Formula & Space group & System & Theory & Remark & Result & measured \\
\hline
α-Bi$_{2}$Se$_{3}$ & - & - & PET-OMAD-S+D3(BJ) (machine-learned potential) & - & mean atomic volume 26.6 Å³ per atom & volume = 28.38 Å³/atom (diffraction) \\
ordered W$_{0.5}$Mo$_{0.5}$S$_{2}$ & - & 2D slab, uniaxial Δa/a$_{0}$ = -1%, with a the shortest lattice vector & AM05 & - & calculated energy band gap 1.84 eV & - \\
cubic Sc$_{2}$O$_{3}$ & Ia$\bar{3}$ & - & LDA & doubtful: it includes the strain energy of another functional's geometry & ΔE$_{f}$ -3.95 eV per atom & formation enthalpy = -1908.7 kJ/mol (298 K) \\
Pb$_{2}$ScVO$_{6}$ & Amm2 & with the lattice vectors of Pb$_{2}$ScNbO$_{6}$ & r²SCAN & - & m$_{h}$* (harmonic average over directions) 0.677 m_e & - \\
Mn$_{5}$O$_{8}$ & C2/m & - & LDA & - & maximum site-projected spin moment 3.788 μB & ordered moment = 3.8 μB (for Mn, 9 K, neutron powder diffraction) \\
YSc2In2N5 & R-3m & - & MACE-MPA-0+D3(BJ) (machine-learned potential) & - & bulk modulus B 176 GPa & - \\
ordered Mg$_{0.5}$Zn$_{0.5}$Se$_{0.5}$Te$_{0.5}$ & Pmm2 & - & r²SCAN & - & calculated smallest direct gap 1.832 eV & - \\
CuAu-ordered Ga2SbAs & P-4m2 & +1.6% biaxial strain in the (100) plane & r²SCAN & without LO-TO splitting & highest phonon wavenumber at q = 0 (without LO–TO splitting) 239 cm-1 & - \\
ordered HfSe$_{1.25}$Te$_{0.75}$ & Cm & Cm ordering, 46% unlike pairs & optB88-vdW & doubtful: it includes the strain energy of another functional's geometry & total energy with respect to the Cm configuration with 33% unlike-atom pairs -3.301 meV atom⁻¹ & - \\
CrFeNi$_{2}$P$_{2}$ & P$\bar{6}$2m & - & PET-OMat-S (machine-learned potential) & - & ΔE$_{f}$ -0.49 eV per atom & - \\
La$_{3}$Ta$_{2}$N$_{3}$O$_{4}$ & I$\bar{4}$m2 & uniaxial strain ε = -0.75% along [110] & PBEsol & - & density of states within about 0.4 eV of the Fermi energy 0.258 states/eV per atom; strain energy 0.495 meV atom⁻¹; axial stress under uniaxial loading (tensile positive) -1.452 GPa & - \\
ordered Mg$_{0.5}$Zn$_{0.5}$O & Pmn2$_{1}$ & uniaxial strain ε = -1.5% along [001] & rigid-ion Morse (force field) & - & mean atomic volume 11.8 Å³ per atom & - \\
AuBe5-type ZrNi$_{5}$ & F$\bar{4}$3m & (111)-plane biaxial strain: -2.4% & PBE & - & mean atomic volume 12.2 Å³ per atom & - \\
ordered TiSn$_{0.5}$Si$_{0.5}$O$_{4}$ & Pmmm & - & rigid-ion Morse (force field) & - & mean atomic volume 10.3 Å³ per atom & - \\
ordered GeS$_{0.5}$Se$_{0.5}$ & - & 2D slab, +1.2% in-plane biaxial strain & PBE & - & calculated energy band gap 1.46 eV & - \\
rock-salt GeSe & Fm-3m & - & r²SCAN & - & mean atomic volume 22.2 Å³ per atom & GeSe (Pnma): volume = 22.91 Å³/atom (diffraction) \\
MnFeCo3Pt3 & Pmmm & - & LDA & - & density 15.03 g/cm3; nearest-neighbor distance averaged over all atoms 2.522 angstrom; unit cell dimension a 3.617 angstrom; lattice constant b 3.636 angstrom; length of lattice vector c 7.332 angstrom; average nearest-neighbor distance at the 12-coordinate Pt site 2.589 angstrom & - \\
α-Cr$_{2}$O$_{3}$ & - & - & RPBE & - & calculated energy band gap 1.53 eV & band gap = 3.3 eV (crystalline) \\
YScIn$_{2}$N$_{4}$ & Pmmm & - & PBE & - & lowest Γ-point phonon frequency excluding acoustic modes (imaginary reported as negative) 92.09 cm-1 & - \\
Ta$_{4}$Co$_{6}$RhCu & Cm & - & r²SCAN & - & magnetic moment 0.73 μ_B/atom & - \\
ordered Bi$_{2}$SbTe$_{2.5}$Se$_{0.5}$ & P3m1 & (0001)-plane biaxial strain: +3% & HSE06+D3(BJ) & - & calculated energy band gap 0.00 eV & - \\
Pb$_{2}$TiSnO$_{6}$ & Amm2 & - & PW91 & doubtful: it includes the strain energy of another functional's geometry & ΔE$_{f}$ -1.85 eV per atom & - \\
TaMoN$_{2}$ & P3m1 & - & PBE & doubtful: it includes the strain energy of another functional's geometry & ΔE$_{f}$ -0.67 eV per atom & - \\
RbAgBr$_{2}$ & P$\bar{3}$m1 & - & r²SCAN & - & calculated smallest direct gap 2.881 eV & - \\